Compound, Space group, System, Method, Result, experimental value
Ti2Rh, "I4/mmm, #139", "Ti-site Sb (Sb_Ti), sublattice concentration 1/18", PET-MAD-S 1.6 (machine-learned potential), ΔE_sub 0.56 eV, -
wolframite-type GaTaO4, -, "(001) surface, t_film = 12.4 Å", PBEsol, calculated band gap Eg 2.96 eV, "bulk GaTaO4 (P2/c): band gap = 4.61 eV (powder, diffuse reflectance)"
Zr2Co2Al, "Immm, #71", "(010) surface, t_film = 13.0 Å", HSE06, electron work function 3.97 eV, -
Sc2HfP2, "P4/mbm, #127", -, MACE-MPA-0 (machine-learned potential), formation energy from the elements -1.19 eV/atom, -